Computed values

Y6BiSe5 (C2/m) | GGA-PBEsol (remark: without LO-TO splitting) | maximum zone-center phonon frequency (no LO-TO splitting): 228 cm-1
Sb6Se2Te7 (Cm, No. 8) | SevenNet-0+D3(BJ) (machine-learned potential) (remark: without LO-TO splitting) | maximum zone-center phonon frequency (no LO-TO splitting): 175 cm-1
BaIn2Te4 (P4/nbm) | GGA-PBEsol (remark: without LO-TO splitting) | maximum zone-center phonon frequency (no LO-TO splitting): 189 cm-1
As3GeInZn (Cm, No. 8) | MACE-MPA-0 (machine-learned potential) (remark: without LO-TO splitting) | maximum zone-center phonon frequency (no LO-TO splitting): 243 cm-1
indium gallium arsenide (In3Ga2As5) (C2, No. 5) | GGA-PBEsol (remark: without LO-TO splitting) | maximum zone-center phonon frequency (no LO-TO splitting): 249 cm-1; vs experiment: In0.6Ga0.4As (alloy, F-43m): highest zone-centre phonon 255 cm⁻¹ (far-infrared reflectivity)
CaZrO3 (Cmcm) | rigid-ion Morse (force field) (remark: without LO-TO splitting) | maximum zone-center phonon frequency (no LO-TO splitting): 845 cm-1
GeNiPd5Si2 (Amm2, No. 38) | GGA-PBEsol (remark: without LO-TO splitting) | maximum zone-center phonon frequency (no LO-TO splitting): 380 cm-1
palladium tin selenide (PdSnSe3) (P21/m, No. 11) | rVV10 (remark: without LO-TO splitting) | maximum zone-center phonon frequency (no LO-TO splitting): 192 cm-1
intermetallic HfAg4Zn5 (P4/mmm, No. 123) | PET-MAD-S 1.6 (machine-learned potential) (remark: without LO-TO splitting) | maximum zone-center phonon frequency (no LO-TO splitting): 181 cm-1
SrCa2Zn2Ga2 (R-3m) | GGA-PBEsol (remark: without LO-TO splitting) | maximum zone-center phonon frequency (no LO-TO splitting): 193 cm-1
Pd3AuIn (Cmcm) | GGA-PBEsol (remark: without LO-TO splitting) | maximum zone-center phonon frequency (no LO-TO splitting): 200 cm-1
IrCo4Al5 (P4/mmm) | MACE-MPA-0 (machine-learned potential) (remark: without LO-TO splitting) | maximum zone-center phonon frequency (no LO-TO splitting): 377 cm-1
AsIn2P (P4/mmm, No. 123) | PET-OMAD-S (machine-learned potential) (remark: without LO-TO splitting) | maximum zone-center phonon frequency (no LO-TO splitting): 214 cm-1
RhCu5 (Cmmm) | PET-MAD-S 1.6 (machine-learned potential) (remark: without LO-TO splitting) | maximum zone-center phonon frequency (no LO-TO splitting): 248 cm-1
intermetallic MnCo3 (I4/mmm, No. 139) | GGA-PBEsol (remark: doubtful; without LO-TO splitting) | maximum zone-center phonon frequency (no LO-TO splitting): 263 cm-1
strontium calcium sulfide (Sr4CaS5) (I4/mmm, No. 139) | PET-OMAD-S (machine-learned potential) (remark: without LO-TO splitting) | maximum zone-center phonon frequency (no LO-TO splitting): 289 cm-1